Computed values

1. NiCoFe2Mn in #42, ε_[010] = +1%, uniaxial: PBEsol mean atomic volume 10.7 Å³/atom
2. MnGdSi in #129, -0.5% (100) biaxial strain: PET-OMat-S (machine-learned potential) mean atomic volume 18.5 Å³/atom
3. Ir5W in #38, -1.2% (100) biaxial strain: PBEsol mean atomic volume 14.1 Å³/atom
4. Mn2CoFe3 in #12, -0.8% (001) biaxial strain: CHGNet 0.3.0 (machine-learned potential) mean atomic volume 10.5 Å³/atom
5. NaMgRbTe2 in #119: AM05 mean atomic volume 35.3 Å³/atom
6. Sr2IrPt3In4 in P-4m2, at 1.5 GPa: r2SCAN+D3(BJ)+SOC mean atomic volume 22.2 Å³/atom
7. TiSc2Sr3O9 in #164: PBEsol mean atomic volume 13.0 Å³/atom
8. MoCs2I6 in #164: r²SCAN mean atomic volume 43.3 Å³/atom
9. Sc2ZrAs3 in I4/mmm: SCAN+rVV10 mean atomic volume 20.2 Å³/atom
10. PtYb in #221, +2.4% (111) biaxial strain: HSE06 mean atomic volume 21.9 Å³/atom [experimental value: unstrained PtYb (Pnma): volume = 20.63 Å³/atom (diffraction)]
11. Pd3Ba2O5 in #65, under 10 GPa pressure: PBEsol mean atomic volume 14.1 Å³/atom
12. Al5RuCu4 in #123: PBEsol mean atomic volume 13.0 Å³/atom
13. Ti6Si2BC in #12, -1% (001) biaxial strain: PBEsol mean atomic volume 13.4 Å³/atom
14. Hf5C4N in Immm: HSE06 mean atomic volume 12.3 Å³/atom
15. face-centered cubic Ir, -1.5% (110) biaxial strain: PET-OMAD-S (machine-learned potential) mean atomic volume 13.7 Å³/atom [experimental value: unstrained Ir (Fm-3m): volume = 14.15 Å³/atom (diffraction)]
16. Al3NiRu2 in #123, ε_[001] = +1.6%, uniaxial: r²SCAN mean atomic volume 12.9 Å³/atom
17. In2La6C in #225, under 1.5 GPa pressure: r²SCAN mean atomic volume 29.6 Å³/atom
18. Ga2B4N3P3 in #156: GAM mean atomic volume 11.7 Å³/atom
19. Al5InP2As4 in #156, under 2 GPa pressure: PET-OMAD-S (machine-learned potential) mean atomic volume 22.2 Å³/atom
20. Zr5N4 in #166, under 10 GPa pressure: r²SCAN mean atomic volume 12.9 Å³/atom
21. Ga4Ti in #229: r²SCAN mean atomic volume 21.1 Å³/atom
22. 1T-ZrTe2 in #164: optPBE-vdW mean atomic volume 31.8 Å³/atom
23. Ti2TaAl in P4/mmm: EAM (force field) (remark: doubtful: it relaxed to a cell whose proportions differ from the given one's by over 8%) mean atomic volume 18.0 Å³/atom
24. K2BaPtO4 in I-4m2, -1% biaxial strain in the (001) plane: PBEsol mean atomic volume 16.8 Å³/atom
25. InCu6Pt in #187: PET-OMat-S (machine-learned potential) mean atomic volume 13.5 Å³/atom
26. Bi2GeO5 in Cmc21: PBEsol mean atomic volume 14.4 Å³/atom [experimental value: volume = 14.46 Å³/atom (diffraction)]
27. beta′-RuTa: PBEsol mean atomic volume 15.5 Å³/atom [experimental value: volume = 15.96 Å³/atom (diffraction)]
28. NiRh6V5 in #71, ε_[100] = -3%, uniaxial: PET-MAD-S 1.6 (machine-learned potential) mean atomic volume 13.2 Å³/atom
29. Hg4S3Te in #6: PBEsol (remark: doubtful) mean atomic volume 27.5 Å³/atom
30. Mn7Al2O6 in C2/m: PET-OMat-S (machine-learned potential) mean atomic volume 14.6 Å³/atom
31. Zn2MgCa3N2Sb2 in #6: r²SCAN mean atomic volume 20.8 Å³/atom
32. Li9BiSb2 in Immm, -1.5% biaxial strain in the (001) plane: r²SCAN mean atomic volume 17.4 Å³/atom